DFT results

According to PBE+D3(BJ), MoWSe₄ [Pmma, No. 51] (biaxial ε_∥ = -2%, (100) plane) has a volume of 19.1 Å³ per atom.

According to SevenNet-0 (machine-learned potential), ε-SnCu₃ [Pmmn, No. 59] has a volume of 14.5 Å³ per atom. Experiment gives it a volume of 14.05 Å³/atom (diffraction).

According to MACE-MPA-0 (machine-learned potential), IrRu [P3m1, No. 156] has a volume of 14.1 Å³ per atom.

According to PET-OMat-S (machine-learned potential), CrVO₃ [R32, No. 155] (remark: not the ground state) has a volume of 10.5 Å³ per atom.

According to r²SCAN, SnZrSr₂O₆ [Fm3̄m, No. 225] has a volume of 13.9 Å³ per atom.

According to PBE+D3(BJ), Hf₂Se₃Te [Cm, No. 8] (Cm-type ordering) has a volume of 25.5 Å³ per atom.

According to GGA-PBEsol, Zn₃CdSe₄ [Pm, No. 6] has a volume of 23.7 Å³ per atom.

According to GGA-PBE, MoZrN₂ [P6̄m2, No. 187] has a volume of 11.0 Å³ per atom.

According to PET-OMAD-S (machine-learned potential), YAlO3 [R-3] (+0.5% biaxial strain in the (0001) plane) has a volume of 11.3 Å³ per atom. Experiment gives unstrained YAlO3 (P63/mmc) a volume of 12.34 Å³/atom (diffraction).

At the PET-OMat-S (machine-learned potential) level, Cd₄S₃Te [Amm2, No. 38] (biaxial ε_∥ = +2%, (010) plane) shows a volume of 29.2 Å³ per atom.

At the GFN1-xTB (tight binding) level, Ge₃C [P2₁/m, No. 11] shows a volume of 18.6 Å³ per atom.

According to Stillinger-Weber (force field), CdZnTe2 [P3m1] has a volume of 31.0 Å³ per atom.